Calculated properties

Compound	Space group	System	experiment	Functional	Remark	Result
B2CoNiY	I-4m2	-	-	DFT-r2SCAN	-	DOS within ~0.2 eV of E_F 0.425 states/eV per atom; directionally averaged bare plasma frequency 4.495 eV; unscreened plasma energy in the basal plane 4.195 eV; ω_p ∥ c 5.042 eV; product of resistivity and electron mean free path, averaged over directions 12.50 10⁻¹⁶ Ω m²; in-plane ρ_0 × λ (⊥ c) 13.29 10⁻¹⁶ Ω m²
Cd2HgS2Te	I-4m2	-	-	r²SCAN+rVV10	-	m_e* 0.07 m_e
SiW	P213	-	-	MACE-MPA-0 (machine-learned potential)	-	volume per atom 14.7 Å³/atom
MgSe2Sn	P63mc	-	-	r²SCAN+rVV10	-	lattice parameter a 4.115 Å; cell length c 15.35 Å; mass density 4.439 g/cm3; mean nearest-neighbour distance 2.632 Å; smallest first-neighbour distance of magnesium 2.539 Å; longest Mg bond length in the first coordination shell 2.640 Å
HfZrSn2O8	Immm	-	-	DFT-PBEsol	-	speed of sound (longitudinal, polycrystalline) 6.801 km s⁻¹; v_t (polycrystal) 3.634 km s⁻¹; elastic Debye temperature θ_D 521.7 K
rhombohedral perovskite AlLaO3	-	ε_biax = -1.5% in the (0001) plane	unstrained AlLaO3 (R-3c): volume = 11.05 Å³/atom (diffraction)	vdW-DF-cx	-	volume per atom 10.6 Å³/atom
AlCa2LaN	P4/mmm	-	-	MS0	-	formation energy -0.66 eV atom⁻¹
As2Fe	I4/mcm	-	-	DFT-r2SCAN	-	lowest q = 0 optical phonon frequency ν_opt (minus sign if imaginary) 110.9 1/cm
Al3NiPt4	I4/mmm	-	-	LAK	doubtful: it includes the strain energy of another functional's geometry	ΔE_mix vs. P4/mmm NiPt and P4/mmm AlPt -78.37 meV atom⁻¹
BrCl2F4IK4	Amm2	-	-	GAM	-	mean electronic dielectric constant ε_∞ 2.602; polarization-averaged long-wavelength refractive index 1.613
Ca2MgPd2	Immm	-	-	DFT-r2SCAN	-	calculated VBM–CBM gap 0.00 eV
BiHgNaS4	I-4	-	-	r²SCAN+SOC	-	hole effective mass (harmonic mean over directions) 0.897 m_e
Al5AsSb4	Cm	-	-	PET-MAD-S 1.6+D3(BJ) (machine-learned potential)	-	bulk modulus 55 GPa
Br2NiSe6	P-1	-	-	r²SCAN+rVV10	-	formation energy -0.22 eV atom⁻¹
ILaNa2O6	R-3	-	-	DFT-r2SCAN	-	volume per atom 13.8 Å³/atom
cubic AsB	F-43m	-1.5% strain applied along the [001] axis	-	DFT-PBEsol	-	strain energy 2.383 meV atom⁻¹; uniaxial stress (+ tensile, − compressive) -3.667 GPa